Simulation summary

SnGeCO (P3m1) by r2SCAN+rVV10 → formation enthalpy 0.1 eV atom⁻¹
TaNb3As2Bi2 (Pmm2), +3% uniaxial deformation along [001] by WC → calculated band gap Eg 0.0 eV
HfZr3O8 (P-4m2), +4.5% shear strain between [001] and [110] by PBEsol → strain energy 2.220 meV per atom, shear stress σs 1.463 GPa
GaBPSb (R3m) by PBEsol → D_calc 5.425 g/cm3, mean nearest-neighbor separation 2.184 angstrom, cell parameter a 3.167 angstrom, lattice parameter c 24.65 angstrom, ⟨d⟩ from the B site to its 4 NNs 2.032 angstrom
InAlSb2 (P3m1) by MACE-MPA-0 (machine-learned potential) → average volume per atom 33 A^3/atom
Li2BiNbO6 (lithium bismuth niobium oxide) (Amm2) by PBE → formation enthalpy -1.7 eV atom⁻¹
BiSbTe3, two-dimensional structure, isotropic in-plane strain of +4.5% by PBE → electron affinity (EA) 5.0 eV
Ni7Al2Ge2 (P-6m2) by MACE-MPA-0 (machine-learned potential) → isotropic shear modulus μ (Hill approximation) 56.80 GPa, Young's modulus (Voigt–Reuss–Hill average) 151.9 GPa, stiffness matrix element C11 258.7 GPa, stiffness matrix element C12 163.7 GPa, stiffness matrix element C13 71.87 GPa, stiffness matrix element C33 274.4 GPa
Ti4PtSi3 (titanium platinum silicide) (Pm), -1.5% uniaxial deformation along [001] by PBE → cell parameter a 5.091 angstrom, unit-cell parameter b 3.727 angstrom, lattice parameter c 6.586 angstrom, D_calc 6.256 g/cm3, mean nearest-neighbor separation 2.516 angstrom, minimum first-shell distance around Pt 2.443 angstrom
Pd-Au-Sn compound PdAuSn8 (C222), shear strain of +1.12% between the [001] and [100] directions by PBE (remark: doubtful) → N(E) within ~0.2 eV of EF 0.441 states/eV per atom, strain energy 0.216 meV per atom
Mg-Pb compound MgPb (Pmma), +3% biaxial strain parallel to (001), zero out-of-plane strain by PBE (remark: doubtful) → N(E) within ~0.2 eV of EF 0.429 states/eV per atom, strain energy 11.49 meV per atom
Hf3W3Ti2C4 (P3m1) by PBEsol → average volume per atom 14 A^3/atom
HfCoSi4 (hafnium cobalt silicide) (Amm2) by PET-OMat-S (machine-learned potential) → lowest zone-center optical phonon frequency (negative if imaginary) -46.81 cm^-1
HfZrN (hafnium zirconium nitride) (Cmmm), +1% uniaxial deformation along [010] by PET-OMat-S (machine-learned potential) → average volume per atom 16 A^3/atom
CuAu-ordered Ga2AsP by PET-OMat-S (machine-learned potential) → bulk modulus 66 GPa
Pb2GeSi (C2/m) by r2SCAN → ⟨d⟩ from the Pb site to its 4 NNs 2.916 angstrom
2H-SiC (P63mc), -1.2% uniaxial strain along [1-100] by PBEsol → average volume per atom 10 A^3/atom; vs measured: unstrained SiC (P63mc): volume 10.34 Å³/atom (diffraction)
Sc2AlN3 (scandium aluminum nitride) (Immm), +1% biaxial strain parallel to (001), zero out-of-plane strain by PBEsol → harmonic mean of the directional hole effective masses 0.403 m_e, strain energy 3.475 meV per atom, mean in-plane stress (negative in compression) 5.302 GPa
Zn4SeTe3 (R3m), -1.5% uniaxial deformation along [0001] by Stillinger-Weber (force field) → strain energy 1.474 meV per atom, uniaxial stress σ (positive in tension) -1.139 GPa
beta′-MgAg by PBEsol → N(E) within ~0.2 eV of EF 0.276 states/eV per atom, mean magnitude of the group velocity on the Fermi surface 12.68 10⁵ m/s
MgCd4Te5 (magnesium cadmium telluride) (Imm2) by PBE → cell parameter a 4.670 angstrom, unit-cell parameter b 23.32 angstrom, lattice parameter c 6.589 angstrom, D_calc 5.147 g/cm3, mean nearest-neighbor separation 2.846 angstrom, minimum first-shell distance around Cd 2.864 angstrom
CoNi4Si10 (cobalt nickel silicide) (R-3m), ε_biax = +2.4% in the (0001) plane by PET-OMat-S (machine-learned potential) → average volume per atom 14 A^3/atom
zinc-blende mercuric selenide (F-43m), pressure: 1 GPa by PBE → calculated band gap Eg 0.0 eV; vs measured: HgSe (F-43m) at ambient pressure: band gap 0.0 eV (zero-gap material)
hcp magnesium metal (P6_3/mmc) by MACE-MPA-0 (machine-learned potential) → average volume per atom 23 A^3/atom; vs measured: volume 23.79 Å³/atom (diffraction)
Ge2HfTiO6 (I4mm), pressure: 6 GPa by r2SCAN → harmonic mean of the directional hole effective masses 0.613 m_e
BiVO4 (BVO) (P4/nbm), +1.6% uniaxial deformation along [100] by PBEsol → strain energy 1.063 meV per atom, uniaxial stress σ (positive in tension) 1.706 GPa
TiWO5 (Pmn21) by PBEsol → formation enthalpy -2.5 eV atom⁻¹
SiO2 (silicon dioxide) (C2), ε_biax = -0.75% in the (001) plane by PBE → cell parameter a 7.606 angstrom, unit-cell parameter b 11.98 angstrom, lattice parameter c 4.977 angstrom, D_calc 1.917 g/cm3, mean nearest-neighbor separation 1.625 angstrom, minimum first-shell distance around Si 1.613 angstrom; vs measured: unstrained SiO2 (amorphous, fused quartz): density 2.2 g/cm³ (298 K)
MgZnSn4O10 (Amm2), -1% biaxial strain in the (001) plane by PBEsol → electron effective mass m* 0.24 m_e
TiRuIrAl (P4mm), +3.6% biaxial strain in the (110) plane by r2SCAN (remark: without LO-TO splitting) → top zone-centre optical mode 376 cm^-1
rock-salt AgCl (Fm-3m) by LDA (remark: without LO-TO splitting) → top zone-centre optical mode 131 cm^-1; vs measured: highest zone-centre phonon 119 cm⁻¹ (25 K, far-infrared reflection)
YbZrWO6 (ytterbium zirconium tungsten oxide) (P4mm) by PBE → N(E) within ~0.2 eV of EF 0.659 states/eV per atom